Simulation summary

r2SCAN-L gives AgScS2 (P3m1) a m_h* (harmonic average over directions) of 0.496 mₑ.
r2SCAN gives Rh4Fe (I4/m) (remark: not the ground state) a lowest optical phonon frequency at Γ (imaginary shown as negative) of 157.0 1/cm.
PET-OMAD-S (machine-learned potential) predicts that Ga2PN (P4/mmm) (+1.2% biaxial strain in the (001) plane) has an elastic strain energy of 3.055 meV/atom and an average in-plane stress (tensile positive) of 2.995 GPa.
r2SCAN predicts that kesterite MgCu2SnSe4 (+1.5% shear strain between [110] and [001]) (remark: without LO-TO splitting) has a highest-frequency Γ mode without LO–TO splitting of 285 1/cm.
r2SCAN gives RbKAuBi (Ama2) a m_h* (harmonic average over directions) of 1.127 mₑ.
PET-OMAD-S (machine-learned potential) gives ordered Cd0.25Zn0.75Se (R3m) (-2.4% biaxial strain in the (11-20) plane) an elastic strain energy of 9.026 meV/atom and an average in-plane stress (tensile positive) of -2.537 GPa.
MS-PBEl gives Hf2AgCu (P4mm) a density of states within about 0.2 eV of the Fermi energy of 0.532 states/eV per atom and a mean magnitude of the group velocity on the Fermi surface of 4.871 10⁵ m/s.
r2SCAN+D3(BJ) predicts that gold monosulfide (AuS) (C2/m) (-1.5% biaxial strain in the (100) plane) has an elastic strain energy of 2.551 meV/atom and an average in-plane stress (tensile positive) of -1.244 GPa.
PBEsol gives SnGeO3 (R3m) a cell volume per atom of 11.4 Å³/atom.
MACE-MPA-0 (machine-learned potential) predicts that Ta2Li (P21/m) has an E_f of 0.28 eV/atom.
HISS gives VCrIr3Mn3 (P-6m2) (+1% uniaxial strain along [11-20]) (remark: doubtful: the cells may differ in a second way, such as a distortion that only some of them made, so their differences needn't come from the stated change) a cell volume per atom of 12.4 Å³/atom.
PET-OMat-S (machine-learned potential) gives Cu2GeSTe2 (Imm2) (+3% uniaxial strain along [001]) (remark: without LO-TO splitting) a highest-frequency Γ mode without LO–TO splitting of 266 1/cm.
r2SCAN predicts that Li2CdSiSe4 (I-4) has a cell volume per atom of 24.3 Å³/atom.
HISS+SOC predicts that Ta2GaC MAX phase (P63/mmc) (+1.2% biaxial strain in the (0001) plane) has a cell volume per atom of 14.2 Å³/atom.
HSE06+D3(BJ) gives Al2Si (P-3m1) a density of states within about 0.2 eV of the Fermi energy of 0.253 states/eV per atom and a mean magnitude of the group velocity on the Fermi surface of 12.12 10⁵ m/s.
r2SCAN predicts that Li3Cu (Fm-3m) has a density of states within about 0.2 eV of the Fermi energy of 0.347 states/eV per atom, a mean magnitude of the group velocity on the Fermi surface of 7.772 10⁵ m/s, a direction-averaged Drude plasma frequency of 6.462 eV and an orientation-averaged ρλ product of 10.18 10⁻¹⁶ Ω m².
r2SCAN gives TiNb (Fd-3m) a c44 of 14.77 GPa, a Poisson's ratio (Hill) of 0.443, a longitudinal wave speed c_L in a polycrystal of 4.972 km s⁻¹, a v_t (polycrystal) of 1.593 km s⁻¹ and a Debye temperature Θ_D from the average sound velocity of 207.9 K. In experiments on Ti0.5Nb0.5 (alloy, Im-3m), the Debye temperature is 236 K (calorimetric, low-temperature specific heat).
HSE06 gives La3N2S (P-3m1) a lowest optical phonon frequency at Γ (imaginary shown as negative) of 80.71 1/cm.
HSE06 predicts that NiAs-type SnCu (P6_3/mmc) (-2.4% biaxial strain in the (10-10) plane) (remark: doubtful: the k-mesh, or the interpolation on it, may be too coarse) has a density of states within about 0.2 eV of the Fermi energy of 0.260 states/eV per atom and a mean magnitude of the group velocity on the Fermi surface of 13.19 10⁵ m/s.
N12 gives AuBiS2 (R-3m) (+0.75% biaxial strain in the (0001) plane) a theoretical band gap E_g of 0.71 eV.
HSE12 gives La2Ag4ZnIn3 (Amm2) (+4.5% shear strain between [100] and [010]) a theoretical band gap E_g of 0.00 eV.
r2SCAN gives tungsten digermanide (WGe2) (I4/mmm) (+2% biaxial strain in the (001) plane) a lattice parameter a of 3.389 Å, a unit cell dimension c of 8.114 Å, a density of 11.72 g/cc, a ⟨d_NN⟩ of 2.666 Å, a shortest W–neighbor distance in the first coordination shell of 2.734 Å and a maximum first-shell bond length around tungsten of 2.741 Å. Experimentally, WGe2 (β, C11b MoSi2-type, I4/mmm) has a = 3.32, c = 8.192 Å (high-pressure synthesised phase). Experimentally, unstrained WGe2 (MoSi2 type, I4/mmm) has a density of 12.1 g/cm³ (X-ray density, Ge-rich limit of homogeneity range, X-ray powder diffraction).
SevenNet-l3i5 (machine-learned potential) predicts that MnCo2Sn3 (Cmmm) (remark: without LO-TO splitting) has a highest-frequency Γ mode without LO–TO splitting of 212 1/cm.
HSE06 predicts that BeZn3S4 (I-42m) (remark: without LO-TO splitting) has a highest-frequency Γ mode without LO–TO splitting of 522 1/cm.
MACE-MPA-0 (machine-learned potential) gives Hf2TaN (Cmmm) a cell volume per atom of 16.2 Å³/atom.
PBEsol gives Sc2GeTe4 (C2/m) a lattice parameter a of 15.29 Å, a lattice parameter b of 4.097 Å, a unit cell dimension c of 7.116 Å, a density of 5.584 g/cc, a ⟨d_NN⟩ of 2.885 Å and an angle between the a and c axes of the conventional cell of 116.1 deg.
PET-OMAD-S (machine-learned potential) gives BaPdTe (I4_1md) (remark: without LO-TO splitting) a highest-frequency Γ mode without LO–TO splitting of 168 1/cm.
r2SCAN+SOC predicts that K2HfBrI5 (I4mm) (remark: doubtful) has a m_e* of 1.12 mₑ.
LAK predicts that BaCrNiAs2 (I-4m2) (at 4 GPa) (remark: doubtful) has a density of states within about 0.2 eV of the Fermi energy of 0.257 states/eV per atom, a degree of spin polarisation around E_F of 98.22 % and a maximum site-projected spin moment of 3.015 μB.
WC predicts that half-Heusler VFeSb (+1% uniaxial strain along [001]) has a theoretical lowest direct bandgap of 0.941 eV.
PET-OMAD-S (machine-learned potential) predicts that tantalum tetratelluride (TaTe4) (P4/mcc) has a cell volume per atom of 28.8 Å³/atom. In experiments on TaTe4 (P4cc), the volume is 28.89 Å³/atom (diffraction).
PBEsol predicts that LuSc2In2N5 (Imm2) has a lowest optical phonon frequency at Γ (imaginary shown as negative) of 92.33 1/cm.